Computed values

(11-20) IrNi2Sb6 surface (space group P-31m), 6.6 Å film by HSE06 hybrid DFT (remark: doubtful: it includes the strain energy of another functional's geometry) → surface energy 1.14 J/m2
CuC2N3 (space group Cmcm) by HSE06+D3 → lattice constant a 3.577 Å, lattice constant b 6.207 Å, lattice constant c 15.65 Å [measured: a = 3.563, b = 6.111, c = 15.259 Å (293 K, powder X-ray diffraction, on the paper's own axes)]